Simulation summary

formula & space group & lab value & functional & remark & result \\
\hline
VCo3Ni2 & C2/m & - & DFT (PBEsol) & doubtful & density of electronic states g(E) within roughly 0.2 eV on either side of the Fermi level 1.230 states/eV per atom; spin polarization around the Fermi energy -42.51 %; largest atomic spin magnetic moment 1.078 μ_B \\
2H-MoTe$_{2}$ & - & smallest direct gap = 1.03 eV (room-temperature photoluminescence) & r²SCAN0 & - & calculated minimum direct band gap 2.212 eV \\
Mg$_{4}$PdZn$_{2}$ & R$\bar{3}$m & - & DFT (r2SCAN) & - & calculated energy band gap 0.0 eV \\
Ba$_{3}$Ir$_{4}$NaTa$_{4}$ & I4mm & - & PET-MAD-S 1.6 (machine-learned potential) & without LO-TO splitting & ω$_{max}$(Γ) 220 cm⁻¹ \\
CuPSSi & R3m & - & MACE-MPA-0+D3(BJ) (machine-learned potential) & - & Hill-averaged shear modulus G$_{H}$ 27.08 GPa; Young's modulus (Voigt–Reuss–Hill average) 74.20 GPa; second-order elastic constant C$_{11}$ 127.4 GPa; second-order elastic constant C$_{12}$ 72.74 GPa; second-order elastic constant C$_{13}$ 73.72 GPa; second-order elastic constant C$_{33}$ 167.5 GPa \\
zircon-type LuPO4 & I41/amd & refractive index = 1.675 (at 589 nm, in the basal plane) & N12 & - & onset of the high-absorption region (α ≥ 10/μm) 7.035 eV; reflectance R at λ = 589 nm 8.619 %; RI at 589 nm 1.831; extinction coefficient at 589 nm 0.000; RI at 193 nm 2.190; extinction coefficient at 193 nm 0.000 \\
AsBrTe & P3m1 & - & PBEsol+D3(BJ) & - & wavenumber of the lowest-lying optical phonon at the Brillouin zone centre (negative if imaginary) 89.63 cm⁻¹ \\
TaNiGe & P-62m & - & SevenNet-0 (machine-learned potential) & - & Hill-averaged shear modulus G$_{H}$ 44.20 GPa; Young's modulus (Voigt–Reuss–Hill average) 122.1 GPa; ΔE relative to Pnma 51.78 meV per atom; Hill-averaged Poisson ratio 0.382; longitudinal sound velocity v$_{l}$ (polycrystalline) 4.384 km/s; speed of sound (shear waves, polycrystal) 1.919 km/s \\